Formula; Space group; Case; Method; Remark; Result; observed
Pb3C2Ge; P3m1, #156; (11-20) surface, 4.0 Å thick film; DFT-PBE; -; "mean distance to the nearest neighbour 2.312 Å; distance between the film's outermost nuclei 3.365 Å; shortest distance between two atoms 2.201 Å"; -
SnGe3Se3Te; Pm; -; HSE06@PBE; -; "calculated widest gap near the Fermi level 0.674 eV; calculated gap between filled and empty levels 0.674 eV"; -
ordered Sc0.25Al0.75N; Pm-3m, #221; -; DFT-PBE; -; bulk modulus 228 GPa; -
MgCu2-type ZrZn2; -; Ti atom occupying a Zr lattice site, 1/8 substitution; DFT-PBEsol; -; substitution energy 0.40 eV; -
HP3-SiS2; -; As atom occupying a S lattice site, 25% As doping; DFT-PBE; -; "lattice constant a 5.540 Å; lattice constant c 9.283 Å; mean distance from the doped site to its 2 nearest neighbours 2.385 Å; change in volume per atom 2.340 %"; -
Sr2Bi; I4/mmm, #139; -; DFT-PBEsol; -; volume 37.7 Å³ per atom; volume 36.98 Å³/atom (diffraction)
Li; R-3m; -; DFT-PBEsol; -; "lattice constant a 4.833 Å; lattice constant c 2.981 Å; density 0.573 g/cm³; mean distance to the nearest neighbour 2.962 Å; mean distance from Li to its 8 nearest neighbours 2.967 Å"; Li (Im-3m): density 0.534 g/cm³ (specific gravity)
WN; P6_3/mmc, #194; Sn atom occupying a W lattice site (site 1 of 2), 1/16 substitution; DFT-PBEsol; -; "lattice constant a 2.845 Å; lattice constant c 11.59 Å; mean distance from the doped site to its 6 nearest neighbours 2.259 Å; change in volume per atom 1.397 %"; -
Y2TiAlN4; P-42m, #111; -; DFT-PBE; -; calculated band gap 0.00 eV; -
Mg2Zn5O7; R3m; Cu substituting for Zn (site 5 of 5), 1 in 15; DFT (r2SCAN); -; "lattice constant a 3.222 Å; lattice constant c 55.16 Å; mean distance from the doped site to its 4 nearest neighbours 1.982 Å; change in volume per atom -0.076 %"; -
Al4P2S3; P-6m2; (11-20) surface, 7.5 Å film; vdW-DF-cx; -; density of states within about 0.2 eV of the Fermi level 0.504 states/eV per atom; -
HfZr2TaS8; -; Y atom occupying a Zr lattice site (site 1 of 2) in a sheet, 1/4 substitution; DFT-PBE; -; work function 5.39 eV; -
ilmenite-type LiNbO3; R-3, #148; (0001) surface, 13.9 Å thick film; DFT (LDA); -; electron affinity 3.01 eV; LiNbO3 (R3c): electron affinity 1.5 eV
HfTiSi4; F222; -; DFT-PBE; -; volume 15.3 Å³ per atom; -
ordered SnPtS2Te0.75Se1.25; Cm, #8; -; PET-MAD-S 1.6 (machine-learned potential); doubtful: it includes the strain energy of another functional's geometry; energy of mixing from SnPtS2Se2 and SnPtS2Te2 in the P3m1 structure 16.43 meV/atom; -
ZrTiSnSe6; Cm, #8; atomically thin sheet, 2 layers thick; r2SCAN+rVV10; -; calculated smallest direct gap 0.666 eV; -
Y3Au2; -; (100) film, about 8 Å thick; DFT (r2SCAN); -; work function 3.46 eV; -
Fe2PtPd; I4/mmm; (100) surface, 7.6 Å film; r2SCAN+rVV10; -; work function 4.78 eV; -
SnGeSi; C2/m, #12; -; DFT-PBEsol; -; formation energy 0.07 eV per atom; -
InGa2AuSb4; Pm, #6; -; DFT-PBE; -; calculated band gap 0.00 eV; -
ordered Na0.5Li0.5Cl; R-3m, #166; (11-20) surface, 5.6 Å thick film; DFT (r2SCAN); -; electron affinity 1.36 eV; -
ordered GaP0.2As0.8; Cm, #8; Se atom occupying an As lattice site (site 1 of 4), 1/20 substitution; DFT (r2SCAN); doubtful; substitution energy 0.52 eV; -
CSiO4; C222_1, #20; -; DFT-PBE; -; "lattice constant a 6.342 Å; lattice constant b 6.337 Å; lattice constant c 6.306 Å; density 2.728 g/cm³; mean distance to the nearest neighbour 1.431 Å; mean distance from C to its 4 nearest neighbours 1.391 Å"; -
YSc2N3; Immm; -; PET-MAD-S 1.6 (machine-learned potential); -; bulk modulus 172 GPa; -